DFT results

HSE gives Li2InAlSeS3 in P1 (+1.6% biaxial strain in the (001) plane, other dimensions held) a calculated band gap of 3.7 eV. vdW-DF3-opt2 gives tetragonal Cu3Al in I4/mmm a calculated band gap of 0.0 eV. HSE06+D3(BJ) gives trigonal SnPt2S4Se2 in P3m1 (under uniaxial strain of +3% in the [1-100] direction) a calculated band gap of 0.6 eV. r²SCAN predicts that monoclinic Hf2Ti4C3N in C2 has a calculated band gap of 0.0 eV. PBE0 predicts that SrCaNCl in P-3m1 has a calculated band gap of 3.9 eV. HSE predicts that triclinic Sc2BiSb5S12 in P1 has a calculated band gap of 2.3 eV. TPSS gives CsCl-type TiRu a calculated band gap of 0.0 eV. In experiments on it, the band gap is 0 eV (B2, a metal, no gap). HSE gives CuGaSnSe4 in I-4 a calculated band gap of 1.6 eV. Measurements on CuGaSnSe4 (tetragonal) find a band gap of 1.42 eV. HSE gives hexagonal Nb4GeSiN2 in P-6m2 a calculated band gap of 0.0 eV. r2SCAN0 predicts that Pb5ZnSe2Te4 in P3m1 has a calculated band gap of 1.8 eV. GGA-PBEsol predicts that cubic VTaNbIr in F-43m (lattice parameters set to TiTaNbIr values) has a calculated band gap of 0.0 eV. HSE predicts that rhombohedral Mg2CdSnS4 in R3m (lattice parameters set to Mg2CdZnS4 values) has a calculated band gap of 1.2 eV. GGA-PBEsol gives CaAgMgSi2 in I-4m2 a calculated band gap of 0.0 eV. DD-RSH-CAM gives scheelite-type calcium molybdate in I41/a ((110) plane strained biaxially by +3%) a calculated band gap of 6.5 eV. Experiment gives unstrained CaMoO4 (tetragonal scheelite, I41/a) a band gap of 4.5 eV (single crystal, optical absorption). HSE predicts that monoclinic CaGa2S2Te2 in C2 has a calculated band gap of 3.1 eV. optB86b-vdW gives ZrMo2SiC4 in P3m1 a calculated band gap of 0.0 eV. HSE predicts that triclinic BeCu2GeTeSe3 in P1 has a calculated band gap of 1.2 eV. HSE12 gives trigonal C2GeSi9 in P3m1 a calculated band gap of 0.0 eV. PBEsol+D3 gives 3C-silicon carbide in F-43m ((110) plane strained biaxially by +1.5%) a calculated band gap of 1.1 eV. As measured, unstrained SiC (3C, F-43m) has a band gap of 2.36 eV (approximate). r²SCAN predicts that monoclinic La3Pt6CuAu2 in C2/m has a calculated band gap of 0.0 eV. GW (G0W0 from PBEsol) gives hexagonal WC in P-6m2 (+6.75% shear strain between [0001] and [11-20]) a calculated band gap of 0.0 eV. Experiment gives unstrained WC (P-6m2) a band gap of 0 eV (a metal, no gap). evGW@r2SCAN predicts that orthorhombic Na2PtSe2 in Cmc21 (under uniaxial strain of +1.2% in the [010] direction) has a calculated band gap of 2.3 eV. r²SCAN gives In2Ga5P4As3 in Cm a calculated band gap of 1.1 eV. r²SCAN predicts that rhombohedral TiAlO3 in R-3 ((0001) plane strained biaxially by +1%) has a calculated band gap of 0.0 eV. rev-vdW-DF2 gives Li2In in I4/mmm a calculated band gap of 0.0 eV. vdW-DF3-opt1 predicts that rhombohedral Ga3Al2P4As in R3m has a calculated band gap of 1.4 eV. r2SCAN+D3(BJ)-ATM predicts that monoclinic Li2Al2SSe3 in C2 has a calculated band gap of 3.6 eV. GGA-PBEsol gives Ga5N2P2As in R3m a calculated band gap of 0.0 eV. BLYP gives MgTiIrZn in F-43m a calculated band gap of 0.0 eV. HSE predicts that monoclinic Cs2Te5 in C2/m has a calculated band gap of 1.1 eV. HSE predicts that Pd4Au in Immm (+0.5% biaxial strain in the (010) plane) has a calculated band gap of 0.0 eV. r²SCAN gives trigonal LaAuAsH in P3m1 a calculated band gap of 0.7 eV.